Simulation summary

| crystal | symmetry | case | method | remark | total magnetic moment per atom [μ_B/atom] | experiment |
|---|---|---|---|---|---|---|
| Zr-Co compound ZrCo₇ | #187 | on the lattice of TiCo7 | DFT (r2SCAN) | - | 1.2 | - |
| Co5Ni4 | I4/mmm | +1.5% shear strain between [001] and [110] | DFT (PBEsol) | - | 1.2 | - |
| manganese molybdate | #15 | on the lattice of CuMoO4 | hybrid DFT (HSE06) | - | 0.8 | - |
| Cr₃MnSe₈ (chromium manganese selenide) | #166 | -4.5% biaxial strain in the (0001) plane | rev-vdW-DF2+SOC | - | 0.8 | - |
| Ba₂MnO₃ (barium manganese oxide) | #164 | at 4 GPa | hybrid DFT (HSE06) | - | 0.8 | - |
| MgNi2O4 | Fd-3m | - | DFT (r2SCAN) | - | 0.3 | - |
| W-Fe-Pt compound W₂FePt₉ | #123 | - | r2SCAN+rVV10 | - | 0.2 | - |
| La2Fe2O3S2 | I4/mmm | spins ferromagnetic | hybrid DFT (HSE06) | - | 0.9 | - |
| UAl3 | Pm-3m | - | DFT (PBEsol) | not the ground state | 0.6 | - |
| Y2PdMn3Ga4 | P-4m2 | - | PBEsol+SOC | - | 1.0 | - |
| Fe-Ir-Zn compound FeIrZn₄ | #12 | - | DFT (r2SCAN) | - | 0.0 | - |
| CrIrPd6 | P4/mmm | - | DFT (PBEsol) | doubtful | 0.2 | - |
| Mn-Pt-Pd-Zn compound MnPtPdZn | #216 | at 4 GPa | DFT (r2SCAN) | - | 1.1 | - |
| BaCaMn8As4 | P2/m | - | hybrid DFT (HSE06) | - | 2.4 | - |
| Mn₂Ag₂AsS₆ | #12 | spins alternating (001) planes | DFT (r2SCAN) | - | 0.0 | - |
| Cs₂KVCl₆ (cesium potassium vanadium chloride) | #225 | - | MS2 | - | 0.2 | - |
| Fe₇Mo₆ mu phase | - | - | DFT (LDA) | - | 0.3 | - |
| U₂Cu₄Sb₅ (uranium copper antimonide) | #139 | - | r2SCAN+SOC | - | 0.4 | - |
| Fe₅Si (iron silicide) | #164 | +1% biaxial strain in the (0001) plane | WC | - | 1.6 | - |
| Fe7Pb | I4/mmm | - | DFT (PBEsol) | - | 2.0 | - |
| Ca₂Cu₂CoO₂S₂ | #139 | - | hybrid DFT (HSE06) | - | 0.1 | - |
| PdFe | Pm-3m | on the lattice of CoFe | optB86b-vdW | - | 1.6 | unstrained Fe0.5Pd0.5 (alloy, Fm-3m): saturation moment per atom = 1.586 μB |
| MnIrZn4 | C2/m | +1% uniaxial strain along [100] | DFT (r2SCAN) | - | 0.0 | - |
| Na₂MgCuF₆ (sodium magnesium copper fluoride) | #146 | - | DFT (r2SCAN) | - | 0.1 | - |
| Nb-Co compound Nb₃Co | #123 | on the lattice of Nb3Ru | r2SCAN+rVV10 | - | 0.3 | - |
| Mn₂Ga₂Si (manganese gallium silicide) | #164 | -2% biaxial strain in the (0001) plane | DFT (LDA) | - | 0.5 | - |
| Mn₂FeCoC₄ (manganese iron cobalt carbide) | #82 | -3.6% uniaxial strain along [001] | DFT (LDA) | - | 0.1 | - |
| Ni-Ti compound NiTi | #157 | at 2 GPa | DFT (r2SCAN) | - | 0.2 | - |
| manganese aluminum boride MAB phase | - | +1.2% biaxial strain in the (100) plane | DFT (r2SCAN) | - | 0.2 | - |
| GdZrSb (gadolinium zirconium antimonide) | #139 | - | PBEsol+SOC | - | 2.5 | - |
| Fe₂CoGe (iron cobalt germanide) | #123 | - | DFT (LDA) | - | 1.3 | Fe2CoGe (F-43m): saturation moment per atom = 1.25 μB (polycrystal, 5 K, SQUID magnetometry at 5 T) |
| Fe3B | Pnma | +2% biaxial strain in the (010) plane, other dimensions held | hybrid DFT (HSE06) | - | 1.9 | - |